Simulation summary

Calculations on GaIn2PAs2 (space group P3m1) with PET-OMat-S (machine-learned potential) yield a second-order elastic constant C44 of 26.45 GPa.
With PBEsol, we obtain for a 2D sheet of BP an E_vac − E_VBM of 5.16 eV.
Calculations on Bi3InGa2 (space group P-3m1) with PBE yield a heat of formation of 0.08 eV atom⁻¹.
Calculations on rhombohedral WS2 (under 1.5 GPa) with PET-OMAD-S+D3(BJ) (machine-learned potential) (remark: without LO-TO splitting) yield a highest phonon wavenumber at q = 0 (without LO–TO splitting) of 440 cm⁻¹. When WS2 (P63/mmc) is measured, the highest zone-centre phonon is 438 cm⁻¹ (at 300 K, by infrared reflectance, on a pressed pellet).
Calculations on a 2D sheet of TaWS2Se2 with PBEsol yield a vacuum work function of 5.62 eV.
Calculations on a 2D sheet of ordered Sn0.5Ge0.5S2 with HSE06 yield an E_vac − E_CBM of 5.37 eV.
Calculations on ordered Cd0.2Hg0.8Te (space group I-4m2) (ε_biax = +0.75% in the (100) plane) with Stillinger-Weber (force field) yield an average volume per atom of 34.0 Å³/atom.
With PBE, we obtain for Al3BN4 (space group P-43m) (ε_biax = +3.6% in the (001) plane) a hole effective mass (harmonic mean over directions) of 0.765 m0.
Calculations on a 2D sheet of InSe with LDA yield an E_vac − E_VBM of 6.17 eV.
With SevenNet-0 (machine-learned potential), we obtain for ordered Co2Ge0.5Si0.5 (space group Pmn2_1) an average volume per atom of 11.2 Å³/atom.
With r²SCAN, we obtain for CuMgH3F (space group Amm2) a density of states within about 0.2 eV of the Fermi energy of 0.075 states/eV per atom.
Calculations on rutile VO2 (space group P4_2/mnm) (-1.5% [001] uniaxial strain) with PBE+U yield a magnetic moment per atom of 0.33 μ_B/atom.
Calculations on zinc-blende AlSb with PBE yield an isotropic shear modulus μ (Hill approximation) of 29.05 GPa, a polycrystalline Young's modulus (Hill) of 72.92 GPa, a second-order elastic constant C11 of 76.88 GPa, a second-order elastic constant C12 of 35.92 GPa and a second-order elastic constant C44 of 36.73 GPa. Experimentally, it has a shear modulus of 32.5 GPa (isotropic average), a Young's modulus of 79.4 GPa (zincblende, isotropic polycrystal average), a C11 of 89.4 GPa (cubic ZnS structure), a C12 of 44.3 GPa (cubic ZnS structure) and a C44 of 41.55 GPa (sphalerite, 300 K, ultrasonic wave propagation).
Calculations on ordered Cd0.5Hg0.5Te (space group P-6m2) (initial space group Amm2) with PBE+D3(BJ) (remark: doubtful) yield a density of states within about 0.2 eV of the Fermi energy of 0.269 states/eV per atom.
Calculations on ordered PdNiGe0.5Si1.5 (space group Pm) with WC yield an average volume per atom of 13.8 Å³/atom.
With r²SCAN, we obtain for NbHf3O8 (space group P-4m2) (remark: doubtful) a density of states within about 0.4 eV of the Fermi energy of 0.259 states/eV per atom.